Simulation summary

When ordered Ga0.5Al0.5P (#156) (+0.75% uniaxial deformation along [11-20]) is calculated with optB88-vdW, the effective mass of electrons is 0.38 mₑ.
We ran DFT (PBEsol) on Si2CGe (#156) (at p = 2 GPa) and found that its mean atomic volume is 14.7 Å³/atom.
We ran PET-OMat-S (machine-learned potential) on MnCoNi2 (#47) (-1.6% uniaxial deformation along [100]) and found that its mean atomic volume is 11.3 Å³/atom.
When ordered W0.5Mo0.5SSe (#187) is calculated with GFN1-xTB (tight binding) (remark: doubtful: it relaxed to a cell whose proportions differ from the given one's by over 8%), the mh* (harmonic average over directions) is 1.087 mₑ, the isotropic shear modulus μ (Hill approximation) is 33.15 GPa, the Hill-averaged Young's modulus is 82.93 GPa, the C11 is 166.2 GPa and the C12 is 30.85 GPa.
When CuZrWO6 (#102) (-1% isotropic strain within the (110) plane) is calculated with DFT (PBEsol), the lattice parameter along the a axis is 4.762 Å, the lattice parameter c is 9.017 Å, the theoretical density is 7.060 g/cm3, the mean nearest-neighbour distance is 1.942 Å, the min. O–1NN distance is 1.882 Å and the longest O–neighbour distance in the first coordination sphere is 2.116 Å.
When Mn3SeO6 (#146) is calculated with PET-OMat-S (machine-learned potential), the C44 is 44.18 GPa, the ν_VRH is 0.271, the longitudinal sound velocity vl (polycrystalline) is 5.745 km s⁻¹, the vt (polycrystal) is 3.221 km s⁻¹ and the Debye temperature derived from elastic moduli is 469.6 K.
We ran DFT (PBEsol) on ordered BaZr0.5Ti0.5O3 (#123) and found that its calculated minimum direct band gap is 1.974 eV.
We ran mBJ on ordered Mg0.5Zn0.5O (#166) (+1% isotropic strain within the (0001) plane) and found that its effective mass of electrons is 0.38 mₑ.
When ordered Hf0.25Zr0.75N (#12) (+1.6% uniaxial deformation along [010]) is calculated with r2SCAN meta-GGA, the calculated band gap is 0.00 eV.
We ran DFT (PBEsol) on HfV (#187) and found that its DOS within ~0.2 eV of EF is 1.400 states/eV per atom, its ⟨vF⟩ is 2.371 10⁵ m/s, its near-EF spin polarization is 46.79 % and its largest local spin magnetic moment μ_spin is 0.964 Bohr magnetons.
When epsilon-FeSi (#198) (at p = 2 GPa) is calculated with GW (G0W0 from PBE) (remark: doubtful: the step to a band edge, which was taken from another method's bands, may not hold here), the calculated band gap is 0.19 eV. Experimentally, FeSi (cubic, P213) at ambient pressure has a band gap of 0.06 eV (single crystal, electrical resistivity).
When ZrNi3 (#221) is calculated with SevenNet-l3i5 (machine-learned potential), the longitudinal sound velocity vl (polycrystalline) is 5.709 km s⁻¹, the vt (polycrystal) is 2.683 km s⁻¹ and the Debye temperature derived from elastic moduli is 380.9 K.